Simulation summary

Experimentally, Al0.5In0.5N (alloy, wurtzite, P63mc) has an optical gap of 2.56 eV (film, sputtered on sapphire, degenerate n-type 10^20-10^21 cm-3, Burstein-Moss shifted). At the GGA-PBEsol level, InAlN2 in I-42d shows a theoretical minimum direct energy gap of 1.384 eV.
According to PBE+rVV10L, HfTe2 in P-3m1 has a volume per atom of 30.0 Å^3/atom.
At the r²SCAN level, TaNbC2 in P-6m2 (+1.5% biaxial strain in the (0001) plane) shows a DOS within ~0.2 eV of EF of 0.834 states/eV per atom.
At the GGA-PBE level, NbWO4 in Cmmm shows a formation energy from the elements of -2.18 eV/atom.
According to GGA-PBE, BaCd2Sb2 in P-3m1 (remark: doubtful) has a DOS within ~0.2 eV of EF of 0.043 states/eV per atom.
According to PET-OMAD-S (machine-learned potential), CuGaTe2 in R-3m has a volume per atom of 21.8 Å^3/atom.
Experiment gives Fe0.5Pd0.5 (alloy, Fm-3m) at ambient pressure a saturation moment per atom of 1.604 μB. At the LDA level, FePd in Pm-3m (at 1.5 GPa) (remark: not the ground state) shows a magnetic moment per atom of 1.65 μB/atom.
According to PBEsol+D3(BJ), LaHg3 in Pm-3m has a formation energy from the elements of -0.43 eV/atom.
According to r²SCAN, a 2D slab of CoPd5Br2 has a DOS within ~0.2 eV of EF of 0.805 states/eV per atom, a spin polarization around the Fermi energy of -47.23 % and a maximum site-projected spin moment of 2.456 Bohr magnetons.
According to GGA-PBEsol, FeB-type TiSi in Pnma (+1.6% uniaxial strain along [010]) has a volume per atom of 14.6 Å^3/atom.
At the SevenNet-l3i5 (machine-learned potential) level, Al2AsSb in R3m shows a volume per atom of 26.9 Å^3/atom.
According to GGA-PBE, CrMoN2 in P63/mmc (remark: doubtful) has an a-axis length of 2.813 Å, a unit-cell parameter c of 10.72 Å, a density of 7.951 g/cm3 and an average nearest-neighbor distance ⟨dNN⟩ of 2.091 Å.
According to PBE+D3(BJ), VSnS2Se2 in P-3m1 has a theoretical energy gap of 0.00 eV.
According to PET-MAD-S 1.6 (machine-learned potential), SiGe in R3m (+1% biaxial strain in the (0001) plane) has a lowest ω_opt(Γ) (< 0 if imaginary) of 100.4 cm-1.
According to r²SCAN, HfNb3N4 in Imm2 has an a-axis length of 3.004 Å, a unit-cell edge length b of 11.10 Å, a unit-cell parameter c of 5.211 Å, a density of 9.814 g/cm3, an average nearest-neighbor distance ⟨dNN⟩ of 2.207 Å and a shortest Hf–neighbor distance in the first coordination shell of 2.237 Å.
At the SCAN level, MnZrO3 in R-3 shows a magnetic moment per atom of 0.00 μB/atom.
According to PET-OMat-S (machine-learned potential), Sn5Ge2Si5 in P3m1 (remark: without LO-TO splitting) has a highest optical phonon frequency at Γ of 401 cm-1.
According to GGA-PBE, CrFeCo4Ge2 in R-3m (on the lattice of CrFeRh4Ge2) has a maximum site-projected spin moment of 2.913 Bohr magnetons.
At the r²SCAN level, KScPb2O6 in Amm2 (at 10 GPa) shows a volume per atom of 14.0 Å^3/atom.
According to GGA-PBEsol, PtSb4 in Ccce has a theoretical energy gap of 0.00 eV.
According to r²SCAN, InGa3N4 in P3m1 (remark: without LO-TO splitting) has a highest optical phonon frequency at Γ of 724 cm-1.
At the GGA-PBEsol level, Re4SSeTe6 in P3m1 (remark: doubtful: it includes the strain energy of another functional's geometry) shows a formation energy from the elements of 0.23 eV/atom.
According to r²SCAN, rock-salt InTe (-1% biaxial strain in the (001) plane) has a lowest ω_opt(Γ) (< 0 if imaginary) of 60.77 cm-1.
When MoB2 (P6/mmm) is measured, the band gap is 0 eV (hexagonal, metallic, no gap). According to rVV10, AlB2-type MoB2 has a theoretical energy gap of 0.00 eV.